Calculated properties

Crystal  Symmetry  System  Method  Remark  Result  measured
MgAg2In  Fm-3m  -  GGA-PBEsol  not checked against measurements; the lattice has imaginary phonons at 295 K in one or more functionals  λep 0.331; transport electron-phonon coupling constant λtr 0.346; logarithmic mean phonon energy, ω_log 6.63 meV  -
rock-salt AsSn  Fm-3m  -  r2SCAN+SOC  not checked against measurements; the phonons aren't converged  λep 0.568; transport electron-phonon coupling constant λtr 0.660; logarithmic mean phonon energy, ω_log 13.3 meV  electron–phonon coupling constant = 0.66 (single crystal, by McMillan's formula, inverted McMillan equation from Tc and calorimetric Debye temperature)
Al6Re  Cmcm  -  r²SCAN  not checked against measurements  λep 0.444; transport e-ph coupling strength in the a direction, λtr,a 0.428; b-axis transport EPC constant 0.447; λtr along the c axis 0.505; logarithmic mean phonon energy, ω_log 19.6 meV  -
Pd3In  Pm-3m  -  r2SCAN+SOC  not checked against measurements  λep 0.255; transport electron-phonon coupling constant λtr 0.254; logarithmic mean phonon energy, ω_log 9.77 meV  -
In3Mg  Pm-3m  -  GGA-PBEsol  not checked against measurements  λep 0.528; transport electron-phonon coupling constant λtr 0.465; logarithmic mean phonon energy, ω_log 7.84 meV  -
LiPt  P-6m2  -  r2SCAN+SOC  not checked against measurements  λep 0.210; transport e-ph coupling strength in the a direction, λtr,a 0.226; λtr along the c axis 0.126; logarithmic mean phonon energy, ω_log 15.5 meV  -
AuCu3-type YIn3  Pm-3m  -  GGA-PBEsol  not checked against measurements  λep 0.481; transport electron-phonon coupling constant λtr 0.479; logarithmic mean phonon energy, ω_log 11.5 meV  -
Mo  -  -  r2SCAN+SOC  not checked against measurements  λep 0.416; transport electron-phonon coupling constant λtr 0.387; logarithmic mean phonon energy, ω_log 23.0 meV  electron–phonon coupling constant = 0.41 (bcc, by McMillan's formula, Coulomb pseudopotential taken as 0.13)
ZrAu3  Pmmn  with the a axis shorter than b  r²SCAN  not checked against measurements  λep 0.465; transport e-ph coupling strength in the a direction, λtr,a 0.458; b-axis transport EPC constant 0.518; λtr along the c axis 0.513; logarithmic mean phonon energy, ω_log 9.23 meV  -
NPV3  Cmcm  -  GGA-PBEsol  not checked against measurements; the phonons aren't converged  λep 1.30; transport e-ph coupling strength in the a direction, λtr,a 1.27; b-axis transport EPC constant 1.06; λtr along the c axis 1.19; logarithmic mean phonon energy, ω_log 14.6 meV  electron–phonon coupling constant = 0.55 (polycrystal, by McMillan's formula, McMillan formula from Tc and Debye temperature)
NTa2  P-3m1  -  RPBE  not checked against measurements  λep 0.543; transport e-ph coupling strength in the a direction, λtr,a 0.604; λtr along the c axis 0.569; logarithmic mean phonon energy, ω_log 19.6 meV  -
NaTl-type LiZn  Fd-3m  -  GGA-PBEsol  not checked against measurements  λep 0.417; transport electron-phonon coupling constant λtr 0.410; logarithmic mean phonon energy, ω_log 17.0 meV  -